Computed values

1. Co2Sb2PS (space group Pm, monoclinic): DFT (LDA) density of states within about 0.4 eV of the Fermi level 0.303 states/eV per atom
2. MoGeSi (space group Cmmm, orthorhombic): PET-OMat-S (machine-learned potential) elastic Debye temperature 583.6 K
3. SnS2, sheet, two layers, parallel, S over Sn: PBE+D3(BJ) binding energy of the two layers 0.283 J/m²
4. VTe2, 2D form, two layers, parallel, Te over Te: DFT (LDA) largest spin moment on one atom 0.629 μB, binding energy of the two layers 0.107 J/m²
5. InBN2 (space group P3m1): vdW-DF-cx volume 10 Å³/atom
6. LiAsSe2 (space group Cm, monoclinic): PET-OMAD-S (machine-learned potential) volume 21 Å³/atom [lab value: LiAsSe2 (Cc): volume = 21.74 Å³/atom (100 K, diffraction)]
7. MgVAsP (space group P-6m2, hexagonal), 2 + 2 superlattice: revPBE density of states within about 0.4 eV of the Fermi level 0.601 states/eV per atom, largest spin moment on one atom 0.000 μB
8. Ba2Cd2BiAsF2 (space group P4mm, tetragonal), 1 + 1 superlattice: PET-MAD-S 1.6 (machine-learned potential) volume 25 Å³/atom
9. FeNiB2 (space group Pmc2_1, orthorhombic), 1 + 1 superlattice: DFT-PBEsol volume 8 Å³/atom
10. LaPd2GaSb (space group Pma2), 2 + 2 superlattice: rVV10 (remark: doubtful: it includes the strain energy of another functional's geometry) formation energy -0.8 eV/atom
11. Mg2LiAu (space group P-3m1, trigonal), 3 + 3 superlattice: DFT-PBEsol formation energy -0.4 eV/atom
12. hexagonal-diamond Ge: PBE0 theoretical band gap 0.9 eV
13. Sb2SSeTe, 2D form: HSE03 theoretical band gap 1.2 eV
14. YSc2N3 (space group P-3m1, trigonal): PET-OMAD-S (machine-learned potential) shear modulus (Hill average) 146.3 GPa, Young's modulus (Hill average) 348.1 GPa, elastic constant C11 379.1 GPa, elastic constant C12 94.48 GPa, elastic constant C13 87.11 GPa, elastic constant C33 388.6 GPa
15. ScVSiGe (space group P21), 2 + 2 superlattice: DFT-PBE density 5.063 g/cm³, mean distance to the nearest neighbour 2.514 Å, lattice constant a 6.823 Å, lattice constant b 5.126 Å, lattice constant c 7.375 Å, β of the conventional cell 90.04 °
16. A15 Mo3Ir: DFT-PBE formation energy -0.1 eV/atom
17. Mo2S2TeSe (space group R3m, rhombohedral), 1 + 1 superlattice: PBE+D3(BJ) (remark: doubtful) mean electronic relative permittivity 15.56, long-wavelength refractive index (mean over directions) 3.944
18. NaAuO (space group Cmme): DFT-PBEsol (remark: doubtful) hole mass (harmonic mean over directions) 1.451 m_e
19. Ga2SeS, 2D form, two layers, turned 180°, S over a hollow: HSE06@PBE (remark: doubtful) ionization potential 5.9 eV
20. WSSe, 2D form: PET-OMat-S+D3(BJ) (machine-learned potential) formation energy -0.6 eV/atom
21. HgGeSe2, sheet, two layers, parallel, Se over Se: rev-vdW-DF2 (remark: doubtful: the gap is so narrow that the bands may be crossed or inverted) theoretical band gap 0.0 eV
22. NaMgAs (space group P4/nmm, tetragonal): DFT-PBEsol electron effective mass 0.11 m_e
23. CuI, sheet: HSE03 theoretical smallest direct gap 3.097 eV
24. Ge2SnSiO8 (space group P1, triclinic), 1 + 1 superlattice: DFT-PBEsol electron effective mass 0.52 m_e